Computed values

Zn2AsBr (R3m, No. 160), +1.5% axial strain in the [11-20] direction
functional: r2SCAN meta-GGA
average volume per atom: 26 Å^3/atom

moncheite (PtTe2), ε_biax = -0.5% in the (10-10) plane
functional: DFT (PBE)
average volume per atom: 26 Å^3/atom
experiment: unstrained PtTe2 (P-3m1): volume 24.43 Å³/atom (diffraction)

CuGaSSe (Aem2, No. 39)
functional: PET-OMAD-S (machine-learned potential)
average volume per atom: 20 Å^3/atom

delafossite PdCoO2 (R-3m, No. 166)
functional: DFT (PBE)
average volume per atom: 11 Å^3/atom

HfCl4 (P2/c, No. 13), ε_biax = -1.5% in the (001) plane
functional: PET-OMat-S+D3(BJ) (machine-learned potential)
average volume per atom: 27 Å^3/atom
experiment: unstrained HfCl4 (P2/c): volume 27.35 Å³/atom (diffraction)

PdAg3Au2Sn2 (Pm, No. 6), ε_biax = +1% in the (010) plane
functional: PET-OMat-S (machine-learned potential)
average volume per atom: 19 Å^3/atom

Li2VNbO6 (R3, No. 146)
functional: DFT (PBEsol)
average volume per atom: 10 Å^3/atom

TiTaGe2 (Pmm2, No. 25), ε_biax = +1% in the (100) plane
functional: MACE-MPA-0 (machine-learned potential)
average volume per atom: 16 Å^3/atom

W2S3Te (Imm2, No. 44), -0.5% axial strain in the [100] direction
functional: rev-vdW-DF2
average volume per atom: 20 Å^3/atom

PbMg2SeTe2 (Imm2, No. 44)
functional: BLYP+D3
average volume per atom: 35 Å^3/atom

CuGaO2 (P3m1)
functional: SevenNet-0 (machine-learned potential)
average volume per atom: 12 Å^3/atom
experiment: CuGaO2 (R-3m): volume 11.32 Å³/atom (diffraction)

CsYTi2O6 (P4/mmm, No. 123)
functional: DFT (PBE)
average volume per atom: 12 Å^3/atom